Calculated properties

Crystal & Symmetry & Case & Theory & Remark & Result & measured \\
\hline
o-ZrRuP & - & - & r²SCAN & - & a 6.451 Å; cell length b 3.879 Å; unit cell dimension c 7.317 Å; theoretical density 8.100 g/cc; avg. NN distance r$_{NN}$ 2.515 Å; minimum distance from P to its nearest neighbors 2.397 Å & a = 6.417, b = 3.862, c = 7.322 Å (on the paper's own axes) \\
trigonal AuBiS$_2$ & P3m1, No. 156 & - & PBEsol & doubtful & a 4.169 Å & - \\
orthorhombic Pb$_2$ZrTiO$_6$ & Pmm2, No. 25 & - & PBE & - & a 4.034 Å; cell length b 7.987 Å; unit cell dimension c 4.451 Å; theoretical density 7.520 g/cc; avg. NN distance r$_{NN}$ 2.044 Å & - \\
trigonal Sr$_2$CaO$_3$ & P-3m1, No. 164 & +2.4% (0001) biaxial strain & PBE & - & a 3.681 Å; unit cell dimension c 8.693 Å; theoretical density 4.287 g/cc; avg. NN distance r$_{NN}$ 2.558 Å; minimum distance from Ca to its nearest neighbors 2.516 Å; d$_{max}$ from Ca to its first coordination shell 2.516 Å & - \\
orthorhombic EuMo$_2$Fe$_{10}$ & Immm, No. 71 & - & PBE+U & - & a 4.715 Å; cell length b 8.599 Å; unit cell dimension c 8.661 Å & - \\
Cs6OCl4 & R-3c & -1% uniaxial strain along [0001] & PBEsol & - & a 13.16 Å; unit cell dimension c 16.35 Å; theoretical density 3.879 g/cc; avg. NN distance r$_{NN}$ 3.047 Å; minimum distance from Cl to its nearest neighbors 3.368 Å; d$_{max}$ from Cl to its first coordination shell 3.760 Å & unstrained Cs6OCl4 (R-3c): a = 13.247, c = 16.58 Å (diffraction) \\
rhombohedral HfWCSi & R3m, No. 160 & +1.6% (0001) biaxial strain & r²SCAN & - & a 3.296 Å; unit cell dimension c 18.44 Å; theoretical density 11.56 g/cc; avg. NN distance r$_{NN}$ 2.303 Å; minimum distance from W to its nearest neighbors 2.179 Å; d$_{max}$ from W to its first coordination shell 2.179 Å & - \\
TiMoSi4 & F222 & +4.5% uniaxial strain along [001] & PBE & - & a 4.651 Å; cell length b 8.144 Å; unit cell dimension c 8.945 Å; theoretical density 5.021 g/cc; avg. NN distance r$_{NN}$ 2.571 Å; minimum distance from Ti to its nearest neighbors 2.623 Å & - \\
Ti5Ga4 & P63/mcm & +1% uniaxial strain along [0001] & r²SCAN & - & a 7.811 Å; unit cell dimension c 5.453 Å; theoretical density 5.973 g/cc; avg. NN distance r$_{NN}$ 2.642 Å; minimum distance from Ga to its nearest neighbors 2.606 Å; d$_{max}$ from Ga to its first coordination shell 2.824 Å & unstrained Ti5Ga4 (Ti5Ga4 type, P63/mcm): a = 7.861, c = 5.452 Å \\
HfFe6Ga6 & Immm & -1.5% biaxial strain in the (001) plane & LDA & - & a 4.790 Å; cell length b 7.992 Å; unit cell dimension c 8.446 Å; theoretical density 9.571 g/cc; avg. NN distance r$_{NN}$ 2.452 Å; minimum distance from Fe to its nearest neighbors 2.395 Å & - \\
orthorhombic SnS & Pnma, No. 62 & - & PBEsol & - & a 11.12 Å; cell length b 3.986 Å; unit cell dimension c 4.228 Å; theoretical density 5.346 g/cc; avg. NN distance r$_{NN}$ 2.629 Å; minimum distance from S to its nearest neighbors 2.629 Å & a = 11.2, b = 3.987, c = 4.334 Å (diffraction, on the paper's own axes), density = 5.2 g/cm³ (herzenbergite, from X-ray cell) \\
monoclinic CoPtGeSi & P2$_1$, No. 4 & uniaxial [100] strain of +1.2% & PBE & - & a 4.937 Å; cell length b 4.576 Å; unit cell dimension c 4.991 Å; theoretical density 10.63 g/cc; avg. NN distance r$_{NN}$ 2.389 Å; minimum distance from Pt to its nearest neighbors 2.377 Å & - \\